First-principles data

r2SCAN predicts that Na1 S1 (P-6m2) has an a-axis length of 4.420 Å, a c of 5.295 Å, a density of 2.041 g/cm^3 and a nearest-neighbor distance averaged over all atoms of 2.517 Å. Measurements on Na1 S1 (α, Na2O2 type, P-62m) find a density of 2.01 g/cm³.
r2SCAN gives Mg2 N3 Ta1 (C2/m) an a-axis length of 5.350 Å, a length of lattice vector b of 9.251 Å, a c of 5.351 Å, a density of 7.232 g/cm^3, a nearest-neighbor distance averaged over all atoms of 2.127 Å and a lattice angle β of the conventional cell of 109.6 °.
r2SCAN gives Sc2AlN3 (P-3m1) (-1% biaxial strain in the (0001) plane) an a-axis length of 3.060 Å, a c of 7.560 Å, a density of 4.303 g/cm^3, a nearest-neighbor distance averaged over all atoms of 2.152 Å, a shortest N–X distance (X in the first shell) of 2.095 Å and a maximum first-shell bond length around nitrogen of 2.210 Å.
r2SCAN predicts that Al1 N7 Sc5 Y1 (R3m) (-1% strain applied along the [1-100] axis) has an a-axis length of 3.162 Å, a c of 54.55 Å, a density of 4.596 g/cm^3, a nearest-neighbor distance averaged over all atoms of 2.218 Å, a shortest Al–X distance (X in the first shell) of 2.119 Å and a maximum first-shell bond length around aluminum of 2.163 Å.
r2SCAN gives K4H3F (I4/mmm) an a-axis length of 5.539 Å, a c of 11.13 Å, a density of 1.735 g/cm^3 and a nearest-neighbor distance averaged over all atoms of 2.728 Å.
r2SCAN predicts that Ga1 Ni2 Y2 (Immm) (biaxial ε_∥ = +0.75%, (001) plane) has an a-axis length of 4.202 Å, a length of lattice vector b of 5.364 Å, a c of 8.201 Å, a density of 6.556 g/cm^3, a nearest-neighbor distance averaged over all atoms of 2.636 Å and a shortest Ni–X distance (X in the first shell) of 2.485 Å.
HSE06 predicts that Mg5S4Te (I-4m2) (+2.25% biaxial strain in the (001) plane) has an a-axis length of 4.229 Å, a c of 27.76 Å, a density of 2.525 g/cm^3, a nearest-neighbor distance averaged over all atoms of 2.507 Å, a shortest Te–X distance (X in the first shell) of 2.742 Å and a maximum first-shell bond length around tellurium of 2.742 Å.
r2SCAN gives In1 N2 Sc1 (R3m) (+0.75% strain applied along the [0001] axis) an a-axis length of 3.500 Å, a c of 17.11 Å, a density of 5.154 g/cm^3, a nearest-neighbor distance averaged over all atoms of 2.121 Å, a shortest Sc–X distance (X in the first shell) of 2.100 Å and a maximum first-shell bond length around scandium of 2.120 Å.
HSE06+D3 predicts that Au1 P1 S2 (Cm) (+0.8% strain applied along the [001] axis) has an a-axis length of 11.63 Å, a length of lattice vector b of 3.575 Å, a c of 4.346 Å, a density of 5.484 g/cm^3, a nearest-neighbor distance averaged over all atoms of 2.081 Å and a shortest S–X distance (X in the first shell) of 1.924 Å.
r2SCAN gives Mg1 Se1 Te3 Zn3 (R3m) an a-axis length of 4.303 Å, a c of 42.06 Å, a density of 5.038 g/cm^3 and a nearest-neighbor distance averaged over all atoms of 2.592 Å.
r2SCAN predicts that Ca6 O8 Sn1 (Fm-3m) (pressurized to 1.5 GPa) has an a-axis length of 9.506 Å, a density of 3.767 g/cm^3, a nearest-neighbor distance averaged over all atoms of 2.249 Å, a shortest O–X distance (X in the first shell) of 2.104 Å, a maximum first-shell bond length around oxygen of 2.377 Å and a volume change of -1.327 %.
r2SCAN predicts that In1 La1 O3 (P6_3/mmc) (pressurized to 4 GPa) has an a-axis length of 3.804 Å, a c of 12.21 Å, a density of 6.550 g/cm^3, a nearest-neighbor distance averaged over all atoms of 2.158 Å, a shortest In–X distance (X in the first shell) of 2.061 Å and a maximum first-shell bond length around indium of 2.196 Å.
r2SCAN predicts that Ga3 La1 Sc2 (P4/mmm) has an a-axis length of 3.470 Å, a c of 10.52 Å, a density of 5.741 g/cm^3, a nearest-neighbor distance averaged over all atoms of 2.958 Å and an average distance from Ga to its 13 nearest neighbors of 3.160 Å.
r2SCAN gives Ga1 La3 Tl2 (P-3m1) an a-axis length of 5.528 Å, a c of 6.797 Å, a density of 8.264 g/cm^3, a nearest-neighbor distance averaged over all atoms of 3.351 Å and an average distance from Ga to its 8 nearest neighbors of 3.359 Å.
r2SCAN gives As4 Ga1 In4 Sb1 (I-4m2) (biaxial ε_∥ = +1.5%, (001) plane) an a-axis length of 4.386 Å, a c of 30.11 Å, a density of 5.449 g/cm^3, a nearest-neighbor distance averaged over all atoms of 2.638 Å, a shortest Ga–X distance (X in the first shell) of 2.543 Å and a maximum first-shell bond length around gallium of 2.543 Å.
r2SCAN predicts that Ca1 Cu1 In2 (Cmcm) (pressurized to 0.5 GPa) has an a-axis length of 4.408 Å, a length of lattice vector b of 10.74 Å, a c of 7.410 Å, a density of 6.307 g/cm^3, a nearest-neighbor distance averaged over all atoms of 2.778 Å and a shortest In–X distance (X in the first shell) of 2.693 Å. Experimentally, Ca1 Cu1 In2 (Cmcm) has a = 4.442, b = 10.68, c = 7.449 Å (diffraction, on the paper's own axes).
r2SCAN predicts that SrCaPtAu (F-43m) has an a-axis length of 7.280 Å, a density of 8.949 g/cm^3 and a nearest-neighbor distance averaged over all atoms of 3.152 Å.
r2SCAN gives Cd1 O1 (R3m) (+2% strain applied along the [0001] axis) an a-axis length of 3.590 Å, a c of 26.40 Å, a density of 6.512 g/cm^3, a nearest-neighbor distance averaged over all atoms of 2.197 Å, a shortest Cd–X distance (X in the first shell) of 2.196 Å and a maximum first-shell bond length around cadmium of 2.210 Å. As measured, unstrained Cd1 O1 (rock-salt, Fm-3m) has a density of 8.15 g/cm³.
r2SCAN predicts that phenacite-type Ge3N4 (pressurized to 15 GPa) has an a-axis length of 7.857 Å, a c of 3.021 Å, a density of 5.632 g/cm^3, a nearest-neighbor distance averaged over all atoms of 1.796 Å, a shortest N–X distance (X in the first shell) of 1.795 Å and a maximum first-shell bond length around nitrogen of 1.809 Å. Measurements on Ge3N4 (P63/m) at ambient pressure find a = 8.038, c = 3.074 Å (powder). Measurements on Ge3N4 (phase not stated) at ambient pressure find a density of 5.24 g/cm³ (298 K).
HSE06 gives Hg1 Te5 Zn4 (R3m) an a-axis length of 4.402 Å, a c of 54.04 Å, a density of 6.042 g/cm^3, a nearest-neighbor distance averaged over all atoms of 2.676 Å, a shortest Te–X distance (X in the first shell) of 2.655 Å and a maximum first-shell bond length around tellurium of 2.807 Å.
HSE06 predicts that Ga1 Na1 Te2 (I4/mcm) has an a-axis length of 8.230 Å, a c of 6.846 Å, a density of 4.984 g/cm^3 and a nearest-neighbor distance averaged over all atoms of 2.842 Å. Experimentally, Ga1 Na1 Te2 (I4/mcm) has a = 8.22 Å.
r2SCAN predicts that Ge1 N4 Sn1 Zn2 (I-4) (-1% strain applied along the [001] axis) has an a-axis length of 4.664 Å, a c of 9.075 Å, a density of 6.361 g/cm^3, a nearest-neighbor distance averaged over all atoms of 1.937 Å, a shortest Zn–X distance (X in the first shell) of 2.033 Å and a maximum first-shell bond length around zinc of 2.058 Å.
r2SCAN predicts that rutile VO2 (P42/mnm) (at 2.5 GPa) has an a-axis length of 4.524 Å, a c of 2.822 Å, a density of 4.768 g/cm^3 and a nearest-neighbor distance averaged over all atoms of 1.906 Å. As measured, VO2 (C4 (rutile type), P42/mnm) at ambient pressure has a density of 4.65 g/cm³. As measured, VO2 (rutile, P42/mnm) at ambient pressure has a = 4.555, c = 2.851 Å (metallic phase, above transition temperature).
rev-vdW-DF2 gives Ga1 H2 N1 (R3m) an a-axis length of 3.208 Å, a c of 14.14 Å, a density of 3.388 g/cm^3 and a nearest-neighbor distance averaged over all atoms of 1.302 Å.